First-principles data

crystal & space group & system & theory & remark & result & experiment \\
\hline
cubic Zn$_4$ReGa & F$\bar{4}$3m, no. 216 & - & AM05 & - & DOS near E$_F$ (about ±0.2 eV) 0.623 states/eV per atom & - \\
CsCl-type IrZr & - & - & revPBE & - & DOS near E$_F$ (about ±0.2 eV) 0.929 states/eV per atom; average Fermi velocity 5.841 10⁵ m/s & - \\
orthorhombic Ir$_7$Pt & Cmmm, no. 65 & +1.2% biaxial strain in the (010) plane & vdW-DF-C09 & - & DOS near E$_F$ (about ±0.2 eV) 1.036 states/eV per atom; strain energy E$_s$ 7.497 meV atom⁻¹; average of the two in-plane principal stresses (tension taken as positive) 6.567 GPa & - \\
Pb5C3Ge2 & R3m & - & PBE & doubtful & DOS near E$_F$ (about ±0.2 eV) 0.407 states/eV per atom & - \\
cubic PtAu$_3$ & Pm$\bar{3}$m, no. 221 & on the lattice of Ru3Pt & PBE & doubtful & DOS near E$_F$ (about ±0.2 eV) 0.392 states/eV per atom; average Fermi velocity 7.326 10⁵ m/s; VRH shear modulus G 74.38 GPa; E$_{Hill}$ 212.1 GPa; stiffness matrix element C11 517.8 GPa; stiffness matrix element C44 134.4 GPa & - \\
C11b niobium disilicide & - & - & LDA & - & DOS near E$_F$ (about ±0.2 eV) 0.312 states/eV per atom; average Fermi velocity 6.791 10⁵ m/s & - \\
orthorhombic Fe$_2$IrPt$_3$Ni$_2$ & Pmmm, no. 47 & - & rVV10 & - & DOS near E$_F$ (about ±0.2 eV) 0.953 states/eV per atom; spin polarisation near the Fermi level -19.40 %; largest local magnetic moment (spin contribution) 2.965 Bohr magnetons & - \\
Al3AsSe3 & R3m & - & PBEsol & - & DOS near E$_F$ (about ±0.2 eV) 0.493 states/eV per atom & - \\
cubic iron platinum (FePt) & Pm$\bar{3}$m, no. 221 & - & PBEsol & not the ground state & DOS near E$_F$ (about ±0.2 eV) 1.385 states/eV per atom; average Fermi velocity 3.084 10⁵ m/s; spin polarisation near the Fermi level -81.74 %; largest local magnetic moment (spin contribution) 2.930 Bohr magnetons & FePt (CuAuI type, P4/mmm): ordered moment = 2.8 μB (for Fe, 300 K, atomically ordered) \\
fluorite-type PtSn$_2$ & Fm$\bar{3}$m, no. 225 & - & PBE & - & DOS near E$_F$ (about ±0.2 eV) 0.356 states/eV per atom; average Fermi velocity 9.086 10⁵ m/s & - \\
Co4GeSi & P-6m2 & at 2.5 GPa & LDA & - & DOS near E$_F$ (about ±0.2 eV) 1.002 states/eV per atom & - \\
monoclinic Ag$_3$Cu$_3$Sn$_2$ & Pm, no. 6 & -1% biaxial strain in the (100) plane & PBEsol & - & DOS near E$_F$ (about ±0.2 eV) 0.275 states/eV per atom; strain energy E$_s$ 1.371 meV atom⁻¹; average of the two in-plane principal stresses (tension taken as positive) -1.367 GPa & - \\
orthorhombic PbCdSSe & Amm2, no. 38 & - & PBE & - & DOS near E$_F$ (about ±0.2 eV) 0.114 states/eV per atom & - \\
monoclinic Hg$_2$SeTe & C2/m, no. 12 & on the lattice of Pb2SeTe & PBEsol & - & DOS near E$_F$ (about ±0.2 eV) 0.303 states/eV per atom & - \\
tetragonal ZrCd & P4/nmm, no. 129 & on the lattice of ZrAg & PBE & - & DOS near E$_F$ (about ±0.2 eV) 0.893 states/eV per atom; average Fermi velocity 3.251 10⁵ m/s & - \\
rhombohedral Li$_3$Al$_2$ & R$\bar{3}$m, no. 166 & +3.6% biaxial strain in the (11-20) plane & r2SCAN+D3(BJ) & - & DOS near E$_F$ (about ±0.2 eV) 0.188 states/eV per atom & - \\
trigonal CdSnSeTe & P3m1, no. 156 & on the lattice of CdZnSeTe & PBE & - & DOS near E$_F$ (about ±0.2 eV) 0.201 states/eV per atom; average Fermi velocity 5.311 10⁵ m/s & - \\
tetragonal Hf$_2$Li & I4/mmm, no. 139 & - & r2SCAN+SOC & - & DOS near E$_F$ (about ±0.2 eV) 0.527 states/eV per atom; average Fermi velocity 3.808 10⁵ m/s & - \\
cubic calcium metal (Ca) & Im$\bar{3}$m, no. 229 & - & SCAN & - & DOS near E$_F$ (about ±0.2 eV) 1.530 states/eV per atom; average Fermi velocity 3.947 10⁵ m/s & - \\
hexagonal Sc$_2$Ta$_2$Al$_3$ & P6/mmm, no. 191 & +0.5% biaxial strain in the (0001) plane & PBEsol & - & DOS near E$_F$ (about ±0.2 eV) 0.587 states/eV per atom; strain energy E$_s$ 0.677 meV atom⁻¹; average of the two in-plane principal stresses (tension taken as positive) 1.394 GPa & - \\
hexagonal ZnPbSi & P6$_3$/mmc, no. 194 & - & r²SCAN & doubtful & DOS near E$_F$ (about ±0.2 eV) 0.455 states/eV per atom & - \\
rhombohedral Sn$_2$PbSi & R3m, no. 160 & - & r2SCAN+D3(BJ) & - & DOS near E$_F$ (about ±0.2 eV) 0.090 states/eV per atom & - \\
monoclinic MnFePt$_2$Ni$_4$ & C2/m, no. 12 & - & PBE & - & DOS near E$_F$ (about ±0.2 eV) 0.703 states/eV per atom; spin polarisation near the Fermi level -41.62 %; largest local magnetic moment (spin contribution) 3.408 Bohr magnetons & - \\
FeNiO2 & P4/mmm & -2.25% biaxial strain in the (001) plane & PBE & - & DOS near E$_F$ (about ±0.2 eV) 0.962 states/eV per atom; average Fermi velocity 1.397 10⁵ m/s; spin polarisation near the Fermi level -87.18 %; largest local magnetic moment (spin contribution) 3.683 Bohr magnetons & - \\
tetragonal CrFe$_2$Ni & P4mm, no. 99 & - & r²SCAN & - & DOS near E$_F$ (about ±0.2 eV) 0.687 states/eV per atom; average Fermi velocity 3.463 10⁵ m/s; spin polarisation near the Fermi level -5.54 %; largest local magnetic moment (spin contribution) 2.822 Bohr magnetons & - \\
TiSnSe4 & - & sheet & revPBE & - & DOS near E$_F$ (about ±0.2 eV) 0.197 states/eV per atom & - \\
monoclinic Ag$_3$In$_3$Bi$_2$ & Pm, no. 6 & at 6 GPa & r²SCAN & - & DOS near E$_F$ (about ±0.2 eV) 0.340 states/eV per atom & - \\
tetragonal La$_3$Zr$_3$In$_2$C$_2$ & P$\bar{4}$m2, no. 115 & on the lattice of Sr3Zr3In2C2 & r²SCAN & - & DOS near E$_F$ (about ±0.2 eV) 0.541 states/eV per atom & - \\
cubic iron monosulfide (FeS) & F$\bar{4}$3m, no. 216 & - & PW91 & - & DOS near E$_F$ (about ±0.2 eV) 0.779 states/eV per atom; average Fermi velocity 4.235 10⁵ m/s; spin polarisation near the Fermi level 25.09 %; largest local magnetic moment (spin contribution) 0.505 Bohr magnetons & FeS (P-62c): ordered moment = 3.21 μB (for Fe) \\
monoclinic Cu$_2$Ag$_5$In$_3$ & Pm, no. 6 & +3% biaxial strain in the (001) plane, other dimensions held & r²SCAN & - & DOS near E$_F$ (about ±0.2 eV) 0.324 states/eV per atom & - \\
orthorhombic PtNiSi & Amm2, no. 38 & - & RPBE & - & DOS near E$_F$ (about ±0.2 eV) 0.256 states/eV per atom & - \\
NiFe & Pm-3m & at 2.5 GPa & LAK & - & DOS near E$_F$ (about ±0.2 eV) 1.414 states/eV per atom; spin polarisation near the Fermi level -79.72 %; largest local magnetic moment (spin contribution) 3.222 Bohr magnetons & NiFe (alloy, Fm-3m) at ambient pressure: ordered moment = 2.6 μB (for Fe, neutron diffuse scattering) \\